ordered Cd0.5Zn0.5Te (R3m) (-1% biaxial strain in the (0001) plane) was studied in optB88-vdW, where its atomic volume equals 33 Å³/atom.

Within SevenNet-0 (machine-learned potential), Pt3CuAl3 (R3m) is found to have an atomic volume of 15 Å³/atom.

Cu4In3Sn3 (P3m1) was studied in r2SCAN, where its atomic volume equals 20 Å³/atom.

Within PBEsol, TiIr (P4/mmm) is found to have an atomic volume of 15 Å³/atom. Measurements on it find a volume of 14.74 Å³/atom (diffraction).

Co2Fe2Ni3 (Cmmm) was studied in PBEsol, where its atomic volume equals 11 Å³/atom.

Within PET-MAD-S 1.6 (machine-learned potential), Al4AsGa2P5 (Cm) is found to have an atomic volume of 21 Å³/atom.

V6MoFe (Cmmm) was studied in MACE-MPA-0 (machine-learned potential), where its atomic volume equals 13 Å³/atom.

CoMo3V4 (P4/mmm) was studied in PET-OMat-S (machine-learned potential), where its atomic volume equals 14 Å³/atom.

Within SevenNet-l3i5+D3(BJ) (machine-learned potential), GaInO3 (Cmc21) (+1% biaxial strain in the (010) plane) is found to have an atomic volume of 13 Å³/atom. When unstrained GaInO3 (P63/mmc) is measured, the volume is 11.42 Å³/atom (diffraction).

Within PET-OMat-S (machine-learned potential), IrO2 (Pa-3) (at 20 GPa) is found to have an atomic volume of 9 Å³/atom. In experiments on IrO2 (P42/mnm) at ambient pressure, the volume is 10.68 Å³/atom (diffraction).

CdMg3S6Zn2 (Cm) was studied in PBEsol, where its atomic volume equals 22 Å³/atom.

Within rigid-ion Morse (force field), rutile GeO2 (P42/mnm) (+1% uniaxial strain along [100]) is found to have an atomic volume of 9 Å³/atom. When unstrained GeO2 (P42/mnm) is measured, the volume is 9.23 Å³/atom (diffraction).